Computed values

* monoclinic KYP<sub>2</sub>O<sub>7</sub> (potassium yttrium pyrophosphate) [P2<sub>1</sub>/c]: r²SCAN bulk-to-shear modulus ratio 1.50, speed of sound (longitudinal) 4.72 km/s, sound velocity v<sub>T</sub> (shear mode) 2.80 km/s, mean sound velocity v<sub>m</sub> 3.11 km/s, Debye characteristic temperature 370 K, lower limit of lattice thermal conductivity 0.92 W/(m K)
* Fe3Pt [Pm-3n]: r²SCAN volume 13.2 A^3/atom [experiment: Fe3Pt (Pm-3m): volume = 12.97 Å³/atom (diffraction)]
* Ca3Ag2Au4 [C2/m]: r²SCAN ħω_p 4.91 eV, √⟨v_F²⟩ 8.04 ×10⁵ m/s, λ × ρ<sub>0</sub> 17.0 ×10⁻¹⁶ Ω m², smallest principal plasma frequency 4.04 eV, maximum Drude plasma frequency 5.48 eV, resistivity scaling figure of merit ρλ for the best axis 13.6 ×10⁻¹⁶ Ω m²
* orthorhombic WV<sub>2</sub>P<sub>3</sub> [Pmc2<sub>1</sub>]: r²SCAN V 3d contribution to N(E<sub>F</sub>) in states per eV per V atom 0.81, W 5d contribution to N(E<sub>F</sub>) in states per eV per W atom 0.52, P 3p contribution to N(E<sub>F</sub>) in states per eV per P atom 0.094